First-principles data

We ran rVV10 on H_i (q = 0) in hexagonal BaBiPt [P-6m2, No. 187] (24-atom cell) and found that its density of states within about 0.4 eV of the Fermi level is 0.639 states/eV per atom.

We ran r2SCAN on Nb_Zr (q = 0) (site 4 of 4) in trigonal N6NbTiZr4 [P3m1, No. 156] (48-atom cell) and found that its mean outward shift of the defect site's first shell of neighbours is 0.008 Å.

We ran r²SCAN+D3(BJ)-ATM on monoclinic GeO6Pd2 [C2/m, No. 12] and found that its energy of formation is -0.86 eV/atom.

When the (0 1 0) monoclinic ordered Hg0.2Zn0.8Se0.2Te0.8 surface [Cm, No. 8] (8.6 Å film) is calculated with r2SCAN, the electron affinity is 3.58 eV.

When NaLiZnO2 [C2/m] is calculated with r²SCAN+D3(BJ), the energy of formation is -1.74 eV/atom.

When tetragonal Ge4Nb4TaZr [P4/m, No. 83] is calculated with MS-PBEl (remark: doubtful: the average over energy may be far from the value at the Fermi level itself, and can even change the other way), the density of states within about 0.4 eV of the Fermi level is 0.508 states/eV per atom.

When Sn_Ge in rhombohedral CoGeNi3Si3 [R3, No. 146] (1 in 4) is calculated with HSE06, the density of states within about 0.4 eV of the Fermi level is 0.221 states/eV per atom.

We ran HSE06 on monoclinic CdGeK2SSe3 [Cm, No. 8] and found that its density is 3.995 g/cm³, its mean distance to the nearest neighbour is 2.594 Å, its lattice constant a is 6.812 Å, its lattice constant b is 11.38 Å, its lattice constant c is 6.636 Å and its β of the conventional cell is 120.7 °.

When Mg_Mo in trigonal Mo2C (molybdenum hemicarbide) [P-31m, No. 162] (1 in 18) is calculated with r2SCAN, the lattice constant a is 5.212 Å, the lattice constant c is 4.777 Å, the mean distance from the doped site to its 3 nearest neighbours is 2.179 Å and the change in volume per atom is 0.366 %.

We ran HSE06 on Vac_Te (q = 0) (site 2 of 2) in trigonal Pb3SSeTe [P3m1, No. 156] (36-atom cell, from the pure elements) (remark: doubtful: it includes the strain energy of another functional's geometry) and found that its defect formation energy is 2.06 eV.

We ran PBEsol on the (1 1 0) tetragonal Ag3Cu7 surface [P4/mmm, No. 123] (6.0 Å film) (remark: doubtful) and found that its density of states within about 0.2 eV of the Fermi level is 0.436 states/eV per atom.

When V8Ga4BC3 [R3m] is calculated with WC (remark: doubtful: it includes the strain energy of another functional's geometry), the energy of formation is -0.54 eV/atom.

We ran r2SCAN on Na_Ca in calcium metagermanate perovskite [Pnma, No. 62] (1 in 8) and found that its substitution energy is 5.22 eV.

When Vac_Ca (q = 0) in tetragonal Ca2MgP3Pt7 [I-4m2, No. 119] (26-atom cell) is calculated with r²SCAN+rVV10, the density of states within about 0.4 eV of the Fermi level is 0.345 states/eV per atom.

We ran r²SCAN+D3(BJ) on a neutral F vacancy in CdRhF6 [R-3] (32-atom cell, from the pure elements) and found that its defect formation energy is 3.25 eV.

When the (11-20) surface of Al4N3P [P3m1] (4.9 Å film) is calculated with r2SCAN, the electron affinity is 3.38 eV.

We ran r²SCAN+D3(BJ) on Ga_Si (site 3 of 8) in monoclinic CGe7Si8 [Pm, No. 6] (1 in 16) and found that its substitution energy is 0.51 eV.

When the (010) surface of VWGeSi3 [Amm2] (9.0 Å film) is calculated with PBEsol, the computed band gap is 0.00 eV.

We ran PBEsol on orthorhombic ordered MgHfSb0.5As0.5 [Cmcm, No. 63] and found that its bulk modulus is 80 GPa.

We ran r2SCAN on the (100) surface of Ag8Sb [I4/mmm] (13.0 Å film) and found that its work function is 4.08 eV.

We ran PBEsol on the (1 1 0) tetragonal Mg2SrY surface [P4/mmm, No. 123] (13.9 Å film) and found that its surface energy is 0.77 J/m2.

When Ge_Cu (q = 0) (site 1 of 3) in orthorhombic Cu5Ge [Cmmm, No. 65] (36-atom cell) is calculated with r2SCAN, the density of states within about 0.4 eV of the Fermi level is 0.279 states/eV per atom.

When rhombohedral LaPSZn [R-3m, No. 166] is calculated with r²SCAN+SOC, the computed band gap is 0.49 eV.

When the (1 1 0) tetragonal AuIn4Ti5 surface [P4/mmm, No. 123] (8.3 Å film) is calculated with HSE06, the work function is 4.17 eV.

We ran rVV10 on a 2D sheet of orthorhombic Pd2S3 [Pmmn, No. 59] (1 layer) and found that its electron affinity is 4.78 eV.

When the (1 0 0) tetragonal GaInSrZn2 surface [I4mm, No. 107] (8.8 Å film) is calculated with BEEF-vdW, the density of states within about 0.2 eV of the Fermi level is 0.474 states/eV per atom.

We ran PBEsol on Ga_Al in orthorhombic AlMnS4Y [Imma, No. 74] (1 in 4) (remark: not the ground state; doubtful: the moment doesn't fit the electron count, so bands are partly filled on this k-mesh) and found that its density of states within about 0.4 eV of the Fermi level is 0.186 states/eV per atom, its spin polarisation near the Fermi level is 58.22 %, its net spin moment of the cell is 19.32 μB and its largest spin moment on one atom is 4.224 μB.

When the (1 1 0) orthorhombic N2OTaY surface [Pmc21, No. 26] (12.5 Å film) is calculated with HSE06, the computed band gap is 3.52 eV. In the lab, bulk N2OTaY (alloy, Pnma) shows a band gap of 2.1 eV (diffuse reflectance).

We ran MACE-MPA-0 (machine-learned potential) on LaY2Fe4Ni5 [C2] and found that its volume is 15.4 Å³/atom.

When Vac_Mo (q = 0) (8-fold site) in tetragonal Cr4Mo5 [I4/mmm, No. 139] (27-atom cell) is calculated with OFR2, the density of states within about 0.4 eV of the Fermi level is 0.809 states/eV per atom.

When the (1 0 0) tetragonal AgPdSc surface [I4mm, No. 107] (8.5 Å film) is calculated with HSE06 (remark: doubtful: it includes the strain energy of another functional's geometry), the surface energy is 1.47 J/m2.

When S_O in cubic GaOSc3 [Pm-3m, No. 221] (1 in 7) is calculated with HSE06, the density of states within about 0.4 eV of the Fermi level is 0.525 states/eV per atom.